Simulation summary

* rhombohedral Fe2O3 (R-3c, #167), (0001) surface, 8.9 Å film: HSEsol maximum local spin moment 3.920 μB
* cubic MnPd (Pm-3m, #221): LDA maximum local spin moment 3.543 μB; vs lab value: MnPd (CuAuI type, P4/mmm): ordered moment = 4.4 μB (for Mn, 298 K, neutron diffraction)
* trigonal Mg2VBr6 (P-31m, #162): r²SCAN maximum local spin moment 2.671 μB
* MnPSe3, sheet: HSE maximum local spin moment 4.428 μB
* alpha-TiCl3, 2D form, 1 layer: rev-vdW-DF2 maximum local spin moment 0.833 μB
* rhombohedral NiO (R-3m, #166), neutral native O interstitial (O_i), 28-atom cell: GGA-PBE maximum local spin moment 1.318 μB
* NiBr2 (R-3m), sheet, 2 layers: LDA maximum local spin moment 1.344 μB
* Li2TaNbO6 (R3), neutral Ta-on-Li antisite (site 2 of 2), 40-atom cell: GGA-PBEsol (remark: doubtful) maximum local spin moment 0.261 μB
* trigonal CdMnTe2 (P3m1, #156): GGA-PBEsol (remark: not the ground state) maximum local spin moment 4.262 μB
* NaCrSe2 (R-3m), (11-20) surface, 7.4 Å film: PBEsol+U maximum local spin moment 3.530 μB
* rhombohedral Mn2TiSnO6 (R3, #146): PBEsol+U maximum local spin moment 4.636 μB
* orthorhombic BaThBr6 (Pmma, #51), neutral native Ba interstitial (Ba_i), 32-atom cell: rVV10 maximum local spin moment 0.329 μB
* triclinic In2Ga5As7 (P1, #1), neutral As antisite on the Ga site (As_Ga) (site 3 of 5), 28-atom cell: LDA maximum local spin moment 0.000 μB
* rhombohedral BiFeO3 (R3c, #161): PBE+U maximum local spin moment 4.269 μB; vs lab value: ordered moment = 3.8 μB (for Fe, approximate)
* Na2ReI6, sheet: HSE maximum local spin moment 2.674 μB
* rhombohedral CuFeTi2O6 (R3, #146): GGA-PBEsol maximum local spin moment 3.601 μB
* tetragonal K2RbCl3 (I4/mmm, #139), S-for-Cl substitution (S_Cl) (next to 2 K and 4 Rb), 1 in 15: GGA-PBEsol (remark: doubtful) maximum local spin moment 0.765 μB
* FePS3 (C2/m), sheet, 2 layers: LDA maximum local spin moment 2.993 μB
* monoclinic MnFeB8 (P2/m, #10): r²SCAN maximum local spin moment 0.673 μB
* B2 GdZn, (110) surface, 7.7 Å film: GGA-PBE maximum local spin moment 6.862 μB
* rhombohedral As2FeAlO6 (R3m, #160): LDA maximum local spin moment 4.101 μB
* triclinic MoWIr2O8 (P-1, #2): GGA-PBEsol (remark: doubtful) maximum local spin moment 0.991 μB
* hexagonal Sc2O2S (P63/mmc, #194), neutral vacancy on the Sc sublattice (V_Sc), 30-atom cell: GGA-PBEsol maximum local spin moment 0.148 μB
* tetragonal CoZnTe2 (P-4m2, #115), under +3% of biaxial strain in the (001) plane: GGA-PBEsol maximum local spin moment 1.667 μB
* cubic Co3Cu (Pm-3m, #221), (111) surface, 8.2 Å film: GGA-PBE maximum local spin moment 1.776 μB
* EuAgAs (P63/mmc): GGA-PBE maximum local spin moment 6.595 μB
* spinel Sn3N4, neutral vacancy on the Sn sublattice (V_Sn) (4-fold site), 28-atom cell: r²SCAN (remark: doubtful) maximum local spin moment 0.584 μB
* CdCl2-type NiI2: r2SCAN+rVV10 maximum local spin moment 1.374 μB; vs lab value: ordered moment = 1.6 μB (for Ni, at 4.2 K)
* monoclinic VSeO4 (P21/c, #14): AM05+U maximum local spin moment 1.047 μB
* tetragonal MnO2 (P42nm, #102): GGA-PBEsol maximum local spin moment 2.437 μB; vs lab value: MnO2 (rutile, P42/mnm): ordered moment = 2.34 μB (for Mn, neutron scattering)
* orthorhombic Si2CN4 (Aea2, #41), neutral vacancy on the Si sublattice (V_Si), 28-atom cell: GGA-PBE (remark: doubtful) maximum local spin moment 0.556 μB
* GdCuAs2 (P4/nmm), (100) surface, 3.9 Å film: GGA-PBE maximum local spin moment 6.854 μB